First-principles data

Task: estimate the PBE+D3(BJ) result for trigonal VPt₂Se₄Te₂ in P3̄m1, No. 164 ((0001) in-plane biaxial strain of -1%).
Answer: lattice parameter a 3.772 angstrom, cell length c 15.69 angstrom, density ρ 8.698 g/cm3, average distance from each atom to its closest neighbor 2.573 angstrom, minimum first-shell distance around Te 2.616 angstrom and largest Te–ligand distance in the first coordination shell 2.616 angstrom

Q: What does GGA-PBEsol give for quartz-type boron orthophosphate ((0001) in-plane biaxial strain of +2%)?
A: The lattice parameter a is 4.583 angstrom, the cell length c is 9.896 angstrom, the density ρ is 2.927 g/cm3, the average distance from each atom to its closest neighbor is 1.479 angstrom, the minimum first-shell distance around B is 1.468 angstrom and the largest B–ligand distance in the first coordination shell is 1.469 angstrom.
In experiments on unstrained BPO4 (P3121), a = 4.46, c = 9.9 Å (diffraction). In experiments on unstrained BPO4 (quartz type, P3121), the density is 3.069 g/cm³ (X-ray density).

Task: estimate the r²SCAN result for rock-salt lanthanum monoantimonide (pressure: 1 GPa).
Answer: lattice parameter a 6.522 angstrom, density ρ 6.240 g/cm3, average distance from each atom to its closest neighbor 3.261 angstrom, minimum first-shell distance around La 3.261 angstrom, largest La–ligand distance in the first coordination shell 3.261 angstrom and volume strain εV -1.742 %
When LaSb (NaCl type (B1), Fm-3m) at ambient pressure is measured, a = 6.48 Å.

Q: What does GGA-PBEsol give for Ge3N4 in P31c?
A: The lattice parameter a is 8.230 angstrom, the cell length c is 5.952 angstrom, the density ρ is 5.212 g/cm3, the average distance from each atom to its closest neighbor is 1.836 angstrom, the minimum first-shell distance around N is 1.829 angstrom and the largest N–ligand distance in the first coordination shell is 1.852 angstrom.
When it is measured, a = 8.196, c = 5.93 Å (α) and the density is 5.25 g/cm³ (α).